Computed values

When Cs$_{2}$Pt$_{3}$S$_{2}$Se$_{2}$ (Fmm2) (+3% uniaxial strain along [100], other dimensions held) is calculated with DFT-PBEsol, the calculated minimum direct band gap is 1.493 eV.
We ran SCAN on In$_{2}$NP (R3m) (+2% biaxial strain in the (0001) plane) and found that its calculated band gap E$_{g}$ is 0.00 eV.
Experimentally, unstrained WO3 (P21/c) has an electron mass of 0.9 m_e (298 K, approximate value). We ran DFT-PBEsol on tungsten(VI) oxide (P4/nmm) (-1.5% biaxial strain in the (100) plane, other dimensions held) (remark: doubtful) and found that its conduction-band effective mass is 0.24 m_e.
We ran DFT-r2SCAN on Sn2Si3C4Ge (Cm) (+3% biaxial strain in the (001) plane, other dimensions held) (remark: doubtful: the k-mesh, or the interpolation on it, may be too coarse) and found that its DOS near E$_{F}$ (about ±0.2 eV) is 0.078 states/eV per atom.
We ran PET-OMAD-S (machine-learned potential) on the zirconium silver zinc carbide ZrAgZnC$_{2}$ (I$\bar{4}$m2) (-0.8% biaxial strain in the (001) plane) and found that its total energy per atom referenced to zero strain is 1.361 meV per atom and its ⟨σ$_{∥}$⟩ (tension positive) is -1.492 GPa.
We ran DFT-r2SCAN on the hafnium vanadium oxide HfVO$_{4}$ (Pmc2$_{1}$) (+1% uniaxial strain along [001], other dimensions held) and found that its DOS near E$_{F}$ (about ±0.4 eV) is 0.140 states/eV per atom, its spin polarization P close to the Fermi level is 98.28 % and its largest local spin magnetic moment μ$_{spin}$ is 1.060 Bohr magnetons.
Measurements on Mo (Im-3m) find a volume of 15.57 Å³/atom (diffraction). When bcc molybdenum is calculated with DFT-PBE, the mean atomic volume is 15.8 Å3/atom.
We ran MACE-MPA-0 (machine-learned potential) on intermetallic Mn$_{2}$Fe$_{3}$Ni$_{7}$ (Fmmm) and found that its mean atomic volume is 11.4 Å3/atom.
Experiment gives BaTiO3 (P4mm) a volume of 12.85 Å³/atom (diffraction). We ran DFT-PBEsol on tetragonal perovskite BTO and found that its mean atomic volume is 12.7 Å3/atom.
Experimentally, ZnS (P63mc) has a band gap of 3.85 eV (4H). When 4H-zinc sulphide (started as P63mc (form 2)) is calculated with DFT (LDA), the calculated minimum direct band gap is 1.968 eV.
We ran r2SCAN+rVV10 on the molybdenum tungsten sulfide Mo$_{3}$WS$_{8}$ (Imm2) and found that its calculated band gap E$_{g}$ is 0.88 eV.
When In4SbBi3 (Amm2) (+1.6% uniaxial strain along [010], other dimensions held) is calculated with DFT-PBEsol, the mean nearest-neighbour distance is 3.078 angstrom, the minimum first-shell coordination distance d$_{min}$ of Sb is 3.016 angstrom and the distance from Sb to its farthest first-shell neighbor is 3.056 angstrom.
When WHfSi2O8 (Pm) is calculated with DFT-PBE, the calculated band gap E$_{g}$ is 0.00 eV.
When platinum(IV) sulfide (P$\bar{3}$m1) (+1% biaxial strain in the (0001) plane) is calculated with GFN1-xTB (tight binding), the lowest zone-centre optic mode frequency (negative when imaginary) is -171.6 cm⁻¹.
When the calcium gold silver antimonide Ca$_{2}$AuAgSb$_{4}$ (P$\bar{4}$m2) is calculated with PET-OMat-S (machine-learned potential), the ΔH$_{f}$ is -0.51 eV atom⁻¹.
We ran DFT-PBEsol on VSiCSn (Pmm2) (remark: not the ground state; doubtful) and found that its ΔH$_{f}$ is 0.62 eV atom⁻¹.
When the barium tin titanium oxide Ba$_{2}$SnTiO$_{6}$ (P4/mmm) is calculated with DFT-PBE, the mean atomic volume is 13.8 Å3/atom.
As measured, CoCrO4 (Cmcm) has a = 5.524, b = 8.308, c = 6.234 Å (diffraction, on the paper's own axes). As measured, unstrained CoCrO4 (phase not stated) has a density of 4 g/cm³ (298 K). When cobalt(II) chromate (Cmcm) (+0.8% biaxial strain in the (010) plane) is calculated with DFT-PBE, the unit-cell edge length a is 5.607 angstrom, the unit-cell edge length b is 8.249 angstrom, the cell length c is 6.189 angstrom, the crystallographic density D$_{x}$ is 4.059 g cm⁻³, the mean nearest-neighbour distance is 1.720 angstrom and the minimum first-shell coordination distance d$_{min}$ of Cr is 1.637 angstrom.
When MgNiGeO$_{4}$ (Imma) is calculated with DFT-r2SCAN, the largest local spin magnetic moment μ$_{spin}$ is 1.660 Bohr magnetons.
When Mo$_{4}$SSe$_{7}$ (Cm) is calculated with HSE06@PBE, the calculated minimum direct band gap is 1.590 eV.
When SnO2 (P42/mnm) is measured, the formation enthalpy is -577.6 kJ/mol (298 K). We ran DFT (LDA) on fluorite-type SnO2 (Fm-3m) and found that its ΔH$_{f}$ is -1.79 eV atom⁻¹.
In the lab, SiC (F-43m) shows a formation enthalpy of -65.3 kJ/mol (β, cubic, 298 K). We ran r2SCAN+rVV10 on 3C-SiC (F-43m) (remark: doubtful: it includes the strain energy of another functional's geometry) and found that its ΔH$_{f}$ is -0.36 eV atom⁻¹.
When the copper indium aluminum oxide Cu$_{2}$InAlO$_{4}$ (P$\bar{3}$m1) (+1.2% uniaxial strain along [1-100]) is calculated with HSE03, the calculated band gap E$_{g}$ is 1.72 eV.
When HfMoCN (P3m1) is calculated with rSCAN, the ΔH$_{f}$ is -0.76 eV atom⁻¹.